Crystal, Space group, Case, observed, Functional, Remark, Result
Li2SnSe3, Cc, "temperature: 300, mass of: Li, mass: 28.0", -, "Boltzmann equation in the hybrid HSE06, with Li's mass set to 28", -, "average lattice thermal conductivity at 300 K from the Boltzmann transport equation (HSE06, mass of one element changed) 2.10 W/m-K; κ_L along the highest-κ_L direction with one element's mass modified (BTE, HSE06, 300 K) 2.71 W/m-K; smallest eigenvalue of κ_lat (HSE06, phonon BTE, T = 300 K, one element's mass altered) 1.79 W/m-K; κ_L,max/κ_L,min at 300 K (HSE06 phonon BTE, mass of one element altered) 1.52; average κ_L without isotope scattering at 300 K (HSE06 BTE, one element's mass modified) 2.13 W/m-K; mean relative phonon linewidth at 300 K (BTE, HSE06, one element's mass changed) 2.30 %"
Na₂Ni₃O₅, P-1, -, -, r2SCAN+U, -, crystal density 5.24 g/cm^3; energy above the convex hull of competing phases 11 meV per atom
C₂CaNiO₆, R-3, "gap: G0W0, wavelength: 193, period: 100, width: 30, height: 150", -, "r2SCAN+U with the gap of VASP's G0W0 from r2SCAN, with independent particles", -, 193 nm refractive index (RI) of the film 1.93; k_film(193 nm) 0.21
B₂CaHfO₆, R-3, -, -, PBE0, -, calculated band gap 7.75 eV
TiCu3Al2, P63/mmc, -, -, "phonons alone in r2SCAN, at 300 K", -, mean free path of conduction electrons at 300 K with the r2SCAN meta-GGA 5.3 nm
AgInTe₄Zn₂, I-42m, "temperature: 300, mass of: In, mass: 27.0", -, "Boltzmann equation in r2SCAN, with In's mass set to 27", -, "share of κ_lat due to interband phonon tunnelling at 300 K (r2SCAN, Boltzmann equation, mass substitution on one element) 2.50 %; four-phonon scattering fraction for heat-carrying modes at 300 K from the Boltzmann transport equation with r2SCAN and an altered atomic mass for one element 21.7 %; mean free path Λ_50 at which the normalized cumulative κ_lat reaches 0.5 (r²SCAN BTE, one element's mass modified, T = 300 K) 112.8 nm; a-axis lattice thermal conductivity κ_lat at 300 K with mass substitution on one element (r2SCAN, phonon BTE) 3.83 W/m-K; r2SCAN lattice thermal conductivity κ_lat in the b direction at 300 K from the Boltzmann transport equation with one element's mass altered 3.83 W/m-K; lattice thermal conductivity along the c axis at 300 K (BTE, r2SCAN, one element's mass modified) 3.52 W/m-K"
AlCdCuTe₃, C222, -, -, HSE06, -, formation energy per atom -0.52 eV per atom
Ti2Si3, Fmmm, (101) surface, -, r²SCAN, -, work function Φ 4.60 eV
CaEuNbO₆Tb, P-1, -, -, r²SCAN, 4f moments left out, magnetic moment 0.00 Bohr magnetons per atom
(100) MgSn surface, P4/mmm, -, -, r²SCAN, -, work function Φ 3.90 eV
CHf₃Sn, Cmcm, -, -, PBEsol, -, shear modulus 84 GPa; E-modulus 211 GPa
CsLaTe₃Zn, Cmcm, -, -, "AMSET without the carriers' screening of phonons (r2SCAN's bands fitted to HSE06's, with spin-orbit coupling)", -, "Fröhlich scattering fraction for holes in the impurity-free crystal at 600 K 98 %; AMSET p-type PF_best/PF_worst at 600 K and the optimal doping for the best axis 6.4; p-type PF_max (AMSET, best axis, 600 K) 6.4 μW/(cm K²); electrical conductivity σ computed with AMSET for 10¹⁹ cm⁻³ hole doping at 600 K 8 S/cm; hole mobility at p = 10¹⁹ cm⁻³ and 600 K (AMSET) 5 cm2/V·s"
In₇Te₁₀, R32, -, -, r²SCAN, -, B_0 15 GPa
BaAg2SiS4, I-42m, (001) surface, -, r2SCAN+rVV10, -, surface formation energy 0.52 J m-2
Ga₈Te, I4/mmm, -, -, r²SCAN, -, "E_p,mid/E_p,max of the three principal plasma energies 0.84; fraction of incident solar radiation absorbed by a flat surface 10 %; light transmittance τ_v of a layer of thickness 200 nm under daylight illumination 0.00 %; −Re(ε)/Im(ε) at a wavelength of 555 nm 2.69; reflectance at 555 nm 90 %; polarization contrast in reflectance at 555 nm 6 points"
orthorhombic AsZn, -, temperature: 300, "thermal conductivity 2 W/(m K) (295 K, total conductivity measured at 2-400 K)", Boltzmann equation in the hybrid HSE06, -, "mean phonon thermal conductivity at 300 K from Boltzmann transport with the HSE06 hybrid functional 3.12 W/m-K; lattice contribution to the thermal conductivity at 300 K, minimized over direction (Boltzmann equation, HSE06 hybrid functional) 2.72 W/m-K; lattice thermal conductivity anisotropy ratio κ_max/κ_min at 300 K (BTE, HSE06) 1.24; phonon ⟨Γ/ω⟩ at 300 K (HSE06, BTE) 3.67 %; coherence fraction κ_C/κ_L at 300 K (HSE06, BTE) 6.59 %"
HHoS₂, P2₁/m, -, -, HSE06, 4f levels left out, calculated band gap 2.97 eV
(100) CuGaSe₄Sn surface, I-4, -, -, r²SCAN, -, surface formation energy 0.42 J m-2
(102) AsB₂P surface, I-42d, -, -, r²SCAN, -, surface formation energy 1.83 J m-2
orthorhombic LaGaO3, Pnma, -, band gap 4.4 eV, r²SCAN, -, calculated band gap 4.39 eV
AlNY₃, Pm-3m, -, -, r²SCAN, -, magnetic moment 0.00 Bohr magnetons per atom
rock-salt PbTe, -, carriers: electrons, -, HSE06, -, HSE06 minimum same-k energy spacing from the lowest conduction band to the next near the conduction band minimum (up to 5 eV) 1.33 eV
Cr₅Se₈, C2/m, -, -, "r2SCAN, for the best-conducting or the mean polarisation", above a zero of ε1 at 0.43 eV that is too damped to count, energy of the lowest-lying plasmon mode for the most conducting or the mean polarization 20.22 eV
BCuS₂, I-42d, temperature: 300, -, HSE06, -, "κ_ph at 300 K along the most thermally conductive direction, from the BTE at the HSE06 level 12.04 W/m-K; mean lattice contribution to the thermal conductivity at 300 K with all elements monoisotopic (Boltzmann equation, HSE06) 11.00 W/m-K; four-phonon scattering fraction for heat-carrying phonons at 300 K (BTE, HSE06) 9.0 %; phonon mean free path at 50% cumulative lattice thermal conductivity at 300 K (BTE, HSE06) 220.4 nm; κ_lat (a axis, 300 K, HSE06 BTE) 10.24 W/m-K; κ_lat along the b axis at 300 K from the phonon Boltzmann equation in HSE06 10.24 W/m-K"
Ba2ZnSe3, Pnma, -, -, r²SCAN, -, atomic volume 30.1 Å³ per atom
BaBi₂Pd₄, I4/mcm, -, -, r²SCAN, -, magnetic moment 0.00 Bohr magnetons per atom
(001) In₃Mg₄Zn surface, P4/mmm, -, -, r2SCAN+rVV10, -, surface formation energy 0.85 J m-2
CaGe₄O₁₂Y₂, Cmme, -, -, BSE on r2SCAN, -, X-ray linear dichroism (XLD) at the oxygen K edge 2.18 Mb; BSE core-exciton binding energy of the first O K-edge peak 1.4 eV
(110) Cs₄O₅Pa surface, I4, -, -, r²SCAN, -, VBM depth below vacuum 2.82 eV
CrMnSc, Amm2, -, -, G0W0 from r2SCAN, -, τ_e at 2 eV (G₀W₀) 3.6 fs; G0W0 electron inelastic mean free path at 2 eV 0.2 nm; G0W0 electron inelastic mean free path at 5 eV 0.2 nm; quasihole lifetime at 2 eV from one-shot GW 4.7 fs; hole IMFP at 2 eV (G0W0) 0.3 nm
Fe₁₁O₁₂, P-1, element: Fe, -, PBEsol+U+V (U and V by linear response), -, band gap calculated with PBEsol+U+V 2.72 eV
Mg2PbSiP4, I-4, -, -, "strained cells' levels (r2SCAN, without spin-orbit coupling)", -, CBM deformation potential E_def 1.1 eV